Simulation summary

Compound  expt.  Theory  Lattice constant a [angstrom]  Cell parameter along the b axis [angstrom]  c-axis length [angstrom]  Theoretical density [g/cm^3]  Average nearest-neighbour interatomic distance [angstrom]  Shortest interatomic distance d_min [angstrom]
TiNiSi-type MnCoSi  a = 5.869, b = 3.687, c = 6.854 Å (orthorhombic Pnma, 300 K, neutron powder diffraction, on the paper's own axes)  GGA-PBEsol  5.623  3.610  6.802  6.828  2.314  2.237